Calculated properties

[rMS-RPBEl] BeSe2 (space group C2/m, #12), external pressure of 2 GPa (remark: doubtful): density of states within about 0.2 eV of the Fermi level = 0.168 states/eV per atom, mean Fermi velocity = 5.186 10⁵ m/s, enthalpy relative to the Pnnm structure = 76.34 meV/atom
[LAK] Ru2BiKO6 (space group P4/mmm, #123): density of states within about 0.2 eV of the Fermi level = 0.462 states/eV per atom
[LDA] Co3CuAl4 (space group P3m1): density of states within about 0.2 eV of the Fermi level = 0.892 states/eV per atom, spin polarisation near the Fermi level = -35.43 %, largest spin moment on one atom = 1.327 μB
[PBEsol] Ru2Ni3Al3Si2 (space group Amm2): density of states within about 0.2 eV of the Fermi level = 0.301 states/eV per atom
[MS-B86bl] Pt2TaS2Se4 (space group P3m1, #156): density of states within about 0.2 eV of the Fermi level = 0.252 states/eV per atom
[r2SCAN] HgNb4C2As (space group P-6m2, #187): density of states within about 0.2 eV of the Fermi level = 0.312 states/eV per atom
[r2SCAN] Ga5N2PAs2 (space group R3m, #160): density of states within about 0.2 eV of the Fermi level = 0.055 states/eV per atom
[vdW-DF] Ti2NbSSe5 (space group P3m1, #156), under biaxial strain of +2% in the (0001) plane: density of states within about 0.2 eV of the Fermi level = 0.451 states/eV per atom
[OFR2] Ti2AlAuO6 (space group P4/mmm, #123) (remark: doubtful: the average over energy may be far from the value at the Fermi level itself, and can even change the other way): density of states within about 0.2 eV of the Fermi level = 0.221 states/eV per atom
[SCAN+rVV10] Ni4CoMn (space group Pmmm, #47): density of states within about 0.2 eV of the Fermi level = 0.744 states/eV per atom, spin polarisation near the Fermi level = -55.71 %, largest spin moment on one atom = 3.443 μB
[MS2] CuBa2O2F2 (space group I4/mmm, #139), external pressure of 8 GPa: density of states within about 0.2 eV of the Fermi level = 0.100 states/eV per atom
[HSE12s] Al2Cu2Pd2TiZr (space group P-4m2, #115): density of states within about 0.2 eV of the Fermi level = 0.313 states/eV per atom
[LAK] SnHg2S2Te (space group I4/mmm, #139), external pressure of 4.5 GPa: density of states within about 0.2 eV of the Fermi level = 0.262 states/eV per atom
[r2SCAN] fcc NpH2, under biaxial strain of +0.8% in the (001) plane (remark: not the ground state): density of states within about 0.2 eV of the Fermi level = 0.897 states/eV per atom, mean Fermi velocity = 1.734 10⁵ m/s, spin polarisation near the Fermi level = 65.21 %, largest spin moment on one atom = 3.553 μB
[r2SCAN] Ti5Ge (space group P-62m, #189): density of states within about 0.2 eV of the Fermi level = 1.073 states/eV per atom
[HSE06] Ti2MnNi2CoAl2 (space group P-4m2): density of states within about 0.2 eV of the Fermi level = 0.346 states/eV per atom
[LDA] Ge3Si3C2 (space group Pmm2, #25), uniaxially strained by -3.6% along [001]: density of states within about 0.2 eV of the Fermi level = 0.042 states/eV per atom
[MS0] CaYSe2 (space group R-3m): density of states within about 0.2 eV of the Fermi level = 0.362 states/eV per atom, mean Fermi velocity = 6.347 10⁵ m/s
[PBEsol] Zr2PdMn3Al2 (space group P3m1), spins ferromagnetic: density of states within about 0.2 eV of the Fermi level = 1.053 states/eV per atom, spin polarisation near the Fermi level = -28.26 %, largest spin moment on one atom = 2.925 μB
[HSE12s] MgAgAs-type NiErSb, under biaxial strain of -1% in the (110) plane: density of states within about 0.2 eV of the Fermi level = 0.027 states/eV per atom, spin polarisation near the Fermi level = 16.66 %, largest spin moment on one atom = 3.035 μB
[PBEsol+SOC] ZrPo (space group P6_3/mmc, #194), uniaxially strained by +0.5% along [1-100]: density of states within about 0.2 eV of the Fermi level = 0.330 states/eV per atom, energy relative to the unstrained cell = 0.160 meV/atom, uniaxial stress, positive in tension = 0.416 GPa
[r2SCAN] InPd (space group C2/m, #12): density of states within about 0.2 eV of the Fermi level = 0.348 states/eV per atom, shear modulus (Hill average) = 44.02 GPa, Young's modulus (Hill average) = 117.5 GPa, energy relative to the CsCl type structure = -1.62 meV/atom, Poisson's ratio (Hill average) = 0.335, longitudinal speed of sound in a polycrystal = 4.244 km/s
[r2SCAN] MoN (space group P6_3/mmc, #194), shear strain of +3% between the [0001] and [11-20] directions: density of states within about 0.2 eV of the Fermi level = 0.364 states/eV per atom, energy relative to the unstrained cell = 6.508 meV/atom, shear stress = 6.946 GPa
[PBEsol] Cu4AgRu3 (space group P2/m, #10), fixed Co3AgCu4 cell: density of states within about 0.2 eV of the Fermi level = 0.892 states/eV per atom
[SCAN+rVV10] In2ZnSiO4 (space group C2/m), +1.5% biaxial strain in the (001) plane: density of states within about 0.2 eV of the Fermi level = 0.024 states/eV per atom
[rev-vdW-DF2] SrMg2Cu2 (space group I4/mmm): density of states within about 0.2 eV of the Fermi level = 0.554 states/eV per atom
[r2SCAN] NiZr4 (space group Fmmm, #69), fixed Nb4Ni cell: density of states within about 0.2 eV of the Fermi level = 1.121 states/eV per atom
[MS-B86bl] Fe4NiGa2 (space group R-3m): density of states within about 0.2 eV of the Fermi level = 0.508 states/eV per atom, spin polarisation near the Fermi level = -1.95 %, largest spin moment on one atom = 2.346 μB
[GAM] Co4N (space group Pm-3m), +2.25% biaxial strain in the (001) plane: density of states within about 0.2 eV of the Fermi level = 1.342 states/eV per atom, spin polarisation near the Fermi level = -88.21 %, largest spin moment on one atom = 2.031 μB, energy relative to the unstrained cell = 11.80 meV/atom, mean in-plane stress, positive in tension = 7.856 GPa [measured: Co4N (Pm-3m): ordered moment 1.48 μB (film, for Co, 300 K, XMCD)]
[PBEsol] Al5Cu2AgNi2 (space group C2/m, #12), under biaxial strain of -2.4% in the (010) plane: density of states within about 0.2 eV of the Fermi level = 0.270 states/eV per atom, mean in-plane stress, positive in tension = -6.831 GPa
[AM05+SOC] TaP (space group Fm-3m): density of states within about 0.2 eV of the Fermi level = 0.669 states/eV per atom, mean Fermi velocity = 7.091 10⁵ m/s
[PBEsol] Co3Mo (space group I4/mmm, #139): density of states within about 0.2 eV of the Fermi level = 1.015 states/eV per atom, mean Fermi velocity = 2.506 10⁵ m/s, spin polarisation near the Fermi level = -12.39 %, largest spin moment on one atom = 0.916 μB